Calculated properties

Within HSEsol, an atomically thin sheet of Si5C3 is found to have a computed bandgap energy of 1.99 eV.

Within PBE+D3(BJ), trigonal PbTiCl3I3 [P3, trigonal] is found to have a computed bandgap energy of 1.18 eV.

Experiment gives bulk Ge0.8Si0.2 (alloy, Fd-3m) a band gap of 0.86 eV (single crystal). Within WC, the (100) surface of Ge4Si [C2/m] (5.8 Å film, hydrogen-capped) is found to have a computed bandgap energy of 1.57 eV.

In experiments on MgSnO3 (phase not stated), the optical gap is 3.38 eV (film, direct allowed, spray-deposited from 1:1 Mg:Sn solution, annealed at 500 C, Tauc plot). Within revPBE+D3(BJ), the (0001) surface of ilmenite-type MgSnO3 [R-3] (18.8 Å film) is found to have a computed bandgap energy of 2.94 eV.

Within HSE06@PBE, GeSiO4 [C2221] is found to have a computed bandgap energy of 6.09 eV.

In the lab, Si0.5Ge0.5 (alloy, amorphous) shows an optical gap of 1.43 eV (film, hydrogenated a-Si,Ge:H, about 50 at.% Ge, magnetron sputtered, Tauc plot). Within PBE0@PBE, orthorhombic ordered Si0.5Ge0.5 [Ama2, orthorhombic] is found to have a computed bandgap energy of 1.64 eV.

In experiments on WS2 (2H, P63/mmc), the optical gap is 1.99 eV (monolayer, film, photoluminescence). Within DFT-r2SCAN, a sheet of 2H-WS2 [P63/mmc] (2 layers) is found to have a computed bandgap energy of 1.57 eV.

Measurements on MoSe2 (3-layer polytype, R3m) find an optical gap of 1.51 eV (nanostructure, 2 layers, photoluminescence). Within optB88-vdW, a sheet of 3R-MoSe2 [R3m] (2 layers) is found to have a computed bandgap energy of 1.16 eV.

tetragonal Mg2CdPCl3 [P4/mmm, tetragonal] was studied in DFT-PBE (remark: doubtful: the gap is so narrow that the bands may be crossed or inverted), where its computed bandgap energy equals 0.12 eV.

A (001) slab of PaC2 (protactinium dicarbide) (~9 Å thick, outermost C replaced by Si) was studied in DFT-PBEsol, where its computed bandgap energy equals 0.00 eV.

In experiments on BN (hexagonal, trilayer, P63/mmc), the band gap is 6.2 eV (few layers, doped, 3 layers, 4.7 K, scanning tunnelling spectroscopy). A sheet of BN [Fmm2] (2 layers) was studied in rev-vdW-DF2, where its computed bandgap energy equals 4.09 eV.

orthorhombic ordered Cd0.25Mg0.25Zn0.5O [Amm2, orthorhombic] was studied in DFT (LDA), where its computed bandgap energy equals 0.67 eV.